Simulation summary

| Crystal | Symmetry | System | experiment | Theory | Remark | Average volume per atom [Å³ per atom] |
|---|---|---|---|---|---|---|
| FeCoNi2B2 | Fmm2 | +1.2% uniaxial strain along [010] | - | DFT-PBEsol | - | 8.5 |
| Ge1 Nb1 O8 Zr2 | No. 25 | - | - | DFT-PBEsol | - | 10.8 |
| Sn2Se3Te | P3m1 | - | - | PBE+D3(BJ) | - | 25.8 |
| I1 In1 | No. 63 | - | volume = 37.20 Å³/atom (diffraction) | PET-MAD-S 1.6 (machine-learned potential) | - | 37.2 |
| Mo4S3Se3Te2 | Pm | - | - | PBE+D3(BJ) | - | 19.8 |
| C2 Co3 Ni1 | No. 6 | biaxially strained by +1.2% in the (001) plane | - | SevenNet-0 (machine-learned potential) | - | 9.3 |
| Bi2FeAlO6 | R-3 | +2% biaxial strain in the (0001) plane | - | SevenNet-l3i5 (machine-learned potential) | - | 12.3 |
| Bi1 Cl1 Cu1 Sb1 | No. 160 | under 1 GPa pressure | - | PET-OMAD-S+D3(BJ) (machine-learned potential) | - | 26.2 |
| ordered Hf0.5Zr0.5O2 | No. 115 | - | - | AM05 | - | 11.1 |
| Ag1 Au1 Sn8 | No. 21 | - | - | DFT-PBEsol | - | 24.9 |
| O8 Si1 Sn2 Ti1 | No. 156 | under 4 GPa pressure | - | rigid-ion Morse (force field) | - | 23.3 |
| Fe2 Mn1 Ni9 | No. 164 | +0.75% strain applied along the [1-100] axis | - | SevenNet-0 (machine-learned potential) | - | 11.1 |
| As1 Cu1 F1 Ga1 | No. 24 | - | - | PET-MAD-S 1.6 (machine-learned potential) | - | 20.2 |
| Ca1 Se2 Sn1 | No. 166 | biaxially strained by +1.5% in the (11-20) plane | - | DFT-PBE | - | 28.2 |
| Ge4SSe2Te | Pm | +1.5% uniaxial strain along [010] | - | rev-vdW-DF2 | - | 24.2 |
| Co5Cu | P-62m | +2.4% uniaxial strain along [1-100] | - | PET-OMat-S (machine-learned potential) | - | 11.1 |
| Bi1 Sc1 Se2 Te1 | No. 160 | - | - | optB88-vdW | - | 28.5 |
| As1 Ba1 Mn1 | No. 19 | - | - | DFT-PBE | - | 26.5 |
| Lu3 S4 Zr1 | No. 221 | - | - | DFT-PBEsol | - | 18.3 |
| Cu | Fm-3m | - | volume = 11.81 Å³/atom (diffraction) | DFT-r2SCAN | - | 11.5 |
| As1 I1 Na4 | No. 139 | - | - | DFT-PBE | - | 32.3 |
| HfZrN2 | P-6m2 | +1.6% biaxial strain in the (0001) plane | - | PET-OMat-S (machine-learned potential) | - | 12.2 |
| Lu1 S4 Ta1 | No. 115 | - | - | DFT-PBE | - | 20.6 |
| Al1 O6 Ti1 Y2 | No. 225 | - | - | DFT-PBEsol | - | 10.6 |
| ordered NiGe0.25Si0.75 | No. 6 | - | - | DFT-PBE | - | 12.6 |
| N2 V1 W1 | No. 25 | biaxially strained by +0.8% in the (001) plane | - | DFT-PBE | - | 9.7 |
| briartite (Cu2FeGeS4) | - | - | volume = 18.63 Å³/atom (diffraction) | SevenNet-0 (machine-learned potential) | not the ground state | 18.7 |
| O9 Pb3 Sn1 Ti2 | No. 99 | biaxially strained by -1.5% in the (001) plane | - | DFT-PBEsol | - | 13.1 |
| GeSi8C3 | Cm | +2% uniaxial strain along [001] | - | DFT-PBE | - | 16.5 |
| ordered Si0.125Ge0.875 | No. 25 | - | - | AM05 | - | 22.8 |
| ordered Al0.75In0.25P | No. 215 | +0.5% strain applied along the [001] axis | - | PET-OMAD-S (machine-learned potential) | - | 21.6 |
| O2 Si1 | No. 9 | - | volume = 14.65 Å³/atom (diffraction) | PET-OMat-S (machine-learned potential) | - | 15.7 |